Computed values

compound	space group	system	theory	remark	result	measured
tetragonal LiZnPO$_{4}$ (lithium zinc phosphate)	I$\bar{4}$	-	HSE06	-	volume 12.0 Å³ per atom	LiZnPO4 (Cc): volume = 11.97 Å³/atom (diffraction)
monoclinic AuGaSSe	Cm	-	r2SCAN+D3(BJ)	doubtful: it includes the strain energy of another functional's geometry	formation energy -0.23 eV per atom	-
orthorhombic BaAlAuGa$_{2}$	Imm2	-	r2SCAN+SOC	-	formation energy -0.59 eV per atom	-
orthorhombic LaTa$_{2}$Ir$_{2}$	Fmmm	-	r²SCAN	-	computed band gap 0.00 eV	-
KRbAl2Se4	Pm	-	HSE06	-	computed band gap 3.54 eV	-
trigonal Hf$_{3}$Zr$_{2}$S$_{6}$Se$_{4}$	P3m1	under an applied pressure of 1 GPa	HSE06+D3(BJ)	-	lowest optical phonon at the zone centre (negative if imaginary) 18.67 cm⁻¹	-
Sc2RuNi	P4/mmm	-	r²SCAN	-	lattice constant a 3.200 Å; lattice constant c 6.232 Å; density 6.496 g/cm³; mean distance to the nearest neighbour 2.744 Å	-
Al2B4N3P3	C222	-	GGA-PBEsol	doubtful: the gap is so narrow that the bands may be inverted	electron effective mass 0.20 electron masses	-
hexagonal NbNiB	P$\bar{6}$2m	-	r²SCAN	doubtful	phonon-limited resistivity at 300 K 100.3 μΩ cm	-
tetragonal LaAg$_{2}$Al$_{2}$	I4/mmm	uniaxially strained by +3% along [110], zero transverse strain	r²SCAN	-	lowest optical phonon at the zone centre (negative if imaginary) 52.17 cm⁻¹	-
zinc-blende beryllium sulfide	-	biaxial ε$_{∥}$ = +3%, (001) plane	r²SCAN	-	density 2.278 g/cm³; mean distance to the nearest neighbour 2.136 Å; shortest distance from Be to its first shell of neighbours 2.136 Å; longest distance from Be to its first shell of neighbours 2.136 Å; strain normal to the (001) plane -2.440 %	unstrained BeS (cubic, F-43m): density = 2.36 g/cm³ (298 K)
tetragonal Cs$_{5}$CuO$_{2}$Te	P4/mmm	under an applied pressure of 1.5 GPa	r2SCAN+D3(BJ)-ATM	doubtful	static dielectric constant 9.1	-